First-principles data

CdFeO2 (R-3m), neutral O vacancy, 28-atom cell, from the pure elements / DFT (PBEsol) (remark: doubtful: it includes the strain energy of another functional's geometry) / defect formation energy 3.23 eV
FeCo, (110) slab, roughly 8 angstroms thick / DFT (PBEsol) / E_vac − E_F 4.98 eV
AlVO3 (R3c), tin incorporated on the vanadium sublattice, 1-in-8 replacement / DFT (PBE) / net magnetic moment of the simulation cell (spin only) 15 μB / largest local spin magnetic moment μ_spin 1.988 μB
ordered Al0.25In0.5Ga0.25Te0.75Se0.25 (Immm) / SevenNet-l3i5 (machine-learned potential) (remark: doubtful: the cell and its end members may not have kept one structure) / ΔE_mix vs. Immm In3GaTe3Se and Immm Al3GaTe3Se 14.35 meV atom⁻¹
CuPt-type In0.5Al0.5P, (11-20) facet, film thickness 10.0 Å / HSE03 / computed energy gap 1.52 eV; vs measured: In0.5Al0.5P (zincblende random alloy, F-43m): smallest direct gap = 2.6 eV (film, low-temperature optical absorption)
MoNiP2 (P63/mmc), neutral phosphorus monovacancy, 32-atom supercell / DFT (PBE) / N(E) within ~0.4 eV of E_F 0.405 states/eV per atom
Al4Ir2Ru2Mo (P3m1), neutral ruthenium-on-iridium antisite (next to 7 Al and 1 Ru), 36-atom supercell, referenced to the pure elements / DFT-LDA (remark: doubtful: it includes the strain energy of another functional's geometry) / defect formation energy 1.21 eV
zircon (ZrSiO4), (110) facet, film thickness 7.1 Å / rigid-ion Morse (force field) / surface energy σ 2.28 J/m2
W5Mo2 (C2/m), (001) surface, 10.5 Å film / PET-OMat-S (machine-learned potential) / surface energy σ 3.23 J/m2
CoCuGe2 (Pmn21), (100) surface, 3.5 Å film / DFT (r2SCAN) / E_vac − E_F 4.78 eV
ordered Cs0.5Rb0.5H (R-3m) / DFT (PBE) / mean atomic volume 30.4 Å³/atom
A15 IrTi3 (Pm-3n), neutral iridium monovacancy, 32-atom host supercell, Ir-rich regime / revTPSS (remark: doubtful: it includes the strain energy of another functional's geometry) / defect formation energy 4.95 eV
Ga2InP2Sb (P3m1), neutral antimony monovacancy, 24-atom supercell, referenced to the pure elements / WC (remark: doubtful: it includes the strain energy of another functional's geometry) / defect formation energy 0.29 eV
ordered Sb2Se0.5Te2.5 (P2/m), two-dimensional (2D) nanosheet, 1 monolayer / PBE+D3(BJ) / electron effective mass 0.10 m_0
ordered Ge0.5Si0.5O2 (P-421m), (001) facet, film thickness 16.7 Å / hybrid DFT (HSE06) / ionization energy 7.68 eV
In2SeS (P63mc) / PET-OMat-S+D3(BJ) (machine-learned potential) / elastic stiffness constant C44 10.25 GPa / polycrystalline Poisson's ratio ν (Hill average) 0.292
Pt3SSe5 (P3m1), Cl substituting for S, 1 in 4 / PBE+D3(BJ) / N(E) within ~0.4 eV of E_F 0.289 states/eV per atom
ordered Cd0.5Hg0.5S0.5Se0.5 (R3m), (11-20) facet, film thickness 8.6 Å / HSE06+D3(BJ) / electron affinity (EA) 4.31 eV
ZrHf2S4Se2 (C2/m), two-dimensional (2D) nanosheet, 1 monolayer / rev-vdW-DF2 / ionization energy 6.12 eV
FeNaAs (P4/nmm) / DFT (PBE) (remark: doubtful) / mean atomic volume 17.7 Å³/atom
beta-Zn2BaAs2, (101) facet, film thickness 7.8 Å / AM05 / ionization energy 4.29 eV
stishovite (SiO2) (P42/mnm), (100) facet, film thickness 10.5 Å / vdW-DF-cx / ionization energy 8.75 eV; vs measured: SiO2 (amorphous): ionisation energy = 9.4 eV
CaCo2P2 (I4/mmm), neutral P-on-Co antisite, 25-atom cell, from the pure elements / DFT (PBEsol) / defect formation energy 2.80 eV
diamond cubic Si (Fd-3m), (110) surface, 11.5 Å film, hydrogen-capped / hybrid DFT (HSE06) / electron affinity (EA) 3.47 eV
CsCl-type AlCo, (110) facet, film thickness 14.1 Å / EAM (force field) / surface energy σ 1.28 J/m2
PbBr2 (Cmce), two-dimensional (2D) nanosheet, 2L / rev-vdW-DF2 / cleavage energy 0.16 J/m2
ilmenite TiNiO3 (R-3), neutral nickel monovacancy, 40-atom supercell / DFT (r2SCAN) (remark: not the ground state) / computed widest band gap in the vicinity of the Fermi level 1.701 eV / computed ε(lowest unoccupied) − ε(highest occupied) 0.000 eV
Cu2LaGe2 (I4/mmm), (100) facet, film thickness 8.4 Å / DFT (PBEsol) / E_vac − E_F 3.98 eV
BiCuOTe (P4/nmm), nitrogen incorporated on the oxygen sublattice, 1-in-8 replacement / SevenNet-0 (machine-learned potential) / substitutional energy 2.65 eV
TiNbO4 (P4/mmm) / WC / net magnetization 0.16 μ_B/atom
TaMo2TiS8 (Pmm2) / r2SCAN+D3(BJ) / unit-cell parameter a 3.239 Å / b-axis lattice constant 12.15 Å / unit cell dimension c 5.658 Å
Ga3NAs2 (P3m1), (11-20) facet, film thickness 5.6 Å / DFT (PBE) / ionization energy 4.88 eV